PET-OMat-S (machine-learned potential) predicts that WMo3N4 (space group P-6m2) has a formation enthalpy of -0.41 eV per atom.
DFT (PBEsol) gives RuIr2NbO8 (space group Cmm2) (+1% biaxial strain in the (001) plane, other dimensions held) a D(E) averaged from about 0.4 eV below to about 0.4 eV above E$_{F}$ of 0.444 states/eV per atom, an elastic strain energy of 3.385 meV per atom and an average of the two in-plane principal stresses (tension taken as positive) of 5.377 GPa.
MACE-MPA-0 (machine-learned potential) gives Sc$_{2}$PbB$_{2}$S$_{7}$ (space group R32) a volume per atom of 29.5 Å3/atom.
r2SCAN meta-GGA gives mullite-type Al$_{4}$Bi$_{2}$O$_{9}$ (+2% biaxial strain in the (001) plane) a calculated E$_{g}$^dir of 3.302 eV.
DFT-LDA predicts that PbCsBr$_{2}$Cl (space group P4/mmm) (+2% biaxial strain in the (110) plane) has an elastic strain energy of 3.420 meV per atom and an average of the two in-plane principal stresses (tension taken as positive) of 0.718 GPa.
DFT (PBEsol) predicts that Li$_{3}$AgSe$_{2}$ (space group R$\bar{3}$m) (remark: without LO-TO splitting) has a highest-frequency Γ mode without LO–TO splitting of 444 cm-1.
r2SCAN meta-GGA predicts that cubic double perovskite NbYBa$_{2}$O$_{6}$ (+5.4% shear strain between [110] and [001]) has an elastic strain energy of 7.936 meV per atom and a shear stress τ of 3.850 GPa.
Measurements on InAs (wurtzite, P63mc) find a band gap of 0.44 eV (nanostructure, 300 K, polarized photocurrent spectroscopy). HSE06 hybrid DFT gives wurtzite InAs (space group P63mc) a calculated E$_{g}$^dir of 0.503 eV.
DFT (PBEsol) gives AlScLa$_{2}$Se$_{6}$ (space group P4/mmm) a calculated band gap E$_{g}$ of 0.41 eV.
DFT-LDA predicts that TiCrCN (space group Cm) (+1.2% biaxial strain in the (001) plane) has a D(E) averaged from about 0.4 eV below to about 0.4 eV above E$_{F}$ of 0.447 states/eV per atom and a largest local magnetic moment (spin contribution) of 1.659 μ_B.
HSE06 hybrid DFT predicts that Sn$_{3}$Ti$_{2}$S$_{5}$Se$_{5}$ (space group P3m1) has a calculated band gap E$_{g}$ of 0.74 eV.
DFT (PBE) predicts that NiPt$_{2}$TiSi$_{4}$ (space group Pm) (+1% uniaxial strain along [010]) has a distance from platinum to the furthest atom in its first coordination sphere of 2.978 Å and an average strain perpendicular to the loading direction of -0.347 %.
Experiment gives HfO2 (P21/c) at ambient pressure a volume of 11.53 Å³/atom (diffraction). WC predicts that anatase HfO2 (space group I41/amd) (at 9 GPa) has a volume per atom of 13.2 Å3/atom.
HSE03 gives Cd3SeTe2 (space group Imm2) (on the lattice of Hg3SeTe2) a calculated E$_{g}$^dir of 1.030 eV.
SevenNet-0 (machine-learned potential) predicts that CuCoTi$_{2}$ (space group P4/mmm) has a lowest zone-center optical phonon frequency (negative if imaginary) of 103.6 cm-1.
DFT (PBE) gives NiMnC$_{2}$O$_{6}$ (space group R$\bar{3}$) a volume per atom of 9.9 Å3/atom.
DFT (PBEsol) gives BAlNP (space group Pmc2$_{1}$) a formation enthalpy of -0.63 eV per atom.
DFT (PBEsol) predicts that PbHg$_{4}$SiP$_{4}$ (space group Amm2) (remark: doubtful: the cell's symmetry or starting geometry may have kept it from a lower structure) has a volume per atom of 23.3 Å3/atom.
PW91 gives ordered Ba0.5Ca0.5MnO3 (space group P4/mmm) (+1.5% biaxial strain parallel to (001)) (remark: not the ground state; doubtful) a D(E) averaged from about 0.2 eV below to about 0.2 eV above E$_{F}$ of 0.298 states/eV per atom and a spin polarisation of the electronic states near the Fermi level of 93.07 %.
Measurements on KF (Fm-3m) find a highest zone-centre phonon of 185.8 cm⁻¹. DFT (PBEsol) gives KF (space group Fm-3m) (remark: without LO-TO splitting) a highest-frequency Γ mode without LO–TO splitting of 183 cm-1.
DFT (PBE) predicts that TaLuO$_{4}$ (space group P2/c) (remark: doubtful) has a m$_{h}$* (harmonic average over directions) of 2.132 m0.
PET-MAD-S 1.6 (machine-learned potential) predicts that thortveitite-type Sc$_{2}$Si$_{2}$O$_{7}$ (+1% biaxial strain in the (001) plane) has an elastic strain energy of 1.685 meV per atom and an average of the two in-plane principal stresses (tension taken as positive) of 2.327 GPa.
EAM (force field) predicts that CuMo$_{9}$Ti$_{2}$ (space group C2/m) (+1.12% shear strain between [100] and [001]) has an elastic strain energy of 0.635 meV per atom and a shear stress τ of 1.154 GPa.
LAK predicts that TiFeBiPbO$_{6}$ (space group Imm2) (-0.5% biaxial strain in the (100) plane) has a net spin moment of 0.50 Bohr magnetons per atom.